Relaxed structures from a DFT study of InP (F-43m) with Ti on 3.12% of the In sites (6.1×10²⁰ cm⁻³); periodic array of neutral dopants, at the undoped r2SCAN+rVV10 lattice

They can include metastable forms, forms that only their symmetry keeps from distorting, and reference structures, such as a clean host or a free molecule. Many lattices were held, and may come from another functional.

A doped cell (31 In, 32 P and 1 Ti atoms, net moment 1 μB), relaxed in r2SCAN on the undoped crystal's lattice:
64
Lattice="11.7714 0 0 0 11.7714 0 0 0 11.7714" pbc="T T T"
Ti 0 0 0
In 5.886 0 0
In 2.923 2.923 0.001
In 0 5.886 0
In 5.886 5.886 0
In 8.848 8.848 0.001
P 1.412 1.412 1.43
P 10.36 10.36 1.43
P 7.36 1.468 1.47
P 4.404 4.404 1.467
P 10.303 4.411 1.47
P 1.468 7.36 1.47
P 7.367 7.367 1.467
P 4.411 10.303 1.47
In 2.932 0.005 2.935
In 0.005 2.932 2.935
In 5.886 2.941 2.939
In 2.941 5.886 2.939
In 8.831 5.885 2.939
In 5.885 8.831 2.939
In 11.766 8.84 2.935
In 8.84 11.766 2.935
P 4.411 1.471 4.411
P 10.299 1.472 4.416
P 1.471 4.411 4.411
P 7.356 4.416 4.411
P 4.416 7.356 4.411
P 10.3 7.36 4.411
P 1.472 10.299 4.416
P 7.36 10.3 4.411
In 0 0 5.886
In 5.886 0 5.886
In 2.944 2.944 5.887
In 8.828 2.944 5.884
In 0 5.886 5.886
In 5.886 5.886 5.886
In 2.944 8.828 5.884
In 8.828 8.828 5.887
P 1.472 1.472 7.356
P 7.36 1.471 7.361
P 4.416 4.416 7.36
P 10.3 4.411 7.361
P 1.471 7.36 7.361
P 7.356 7.356 7.36
P 4.411 10.3 7.361
P 10.299 10.299 7.356
In 8.84 0.005 8.836
In 5.885 2.941 8.832
In 11.766 2.932 8.836
In 2.941 5.885 8.832
In 8.831 5.886 8.832
In 0.005 8.84 8.836
In 5.886 8.831 8.832
In 2.932 11.766 8.836
P 10.36 1.412 10.341
P 4.411 1.468 10.301
P 1.468 4.411 10.301
P 7.367 4.404 10.305
P 4.404 7.367 10.305
P 10.303 7.36 10.301
P 7.36 10.303 10.301
P 1.412 10.36 10.341
In 8.848 2.923 11.77
In 2.923 8.848 11.77
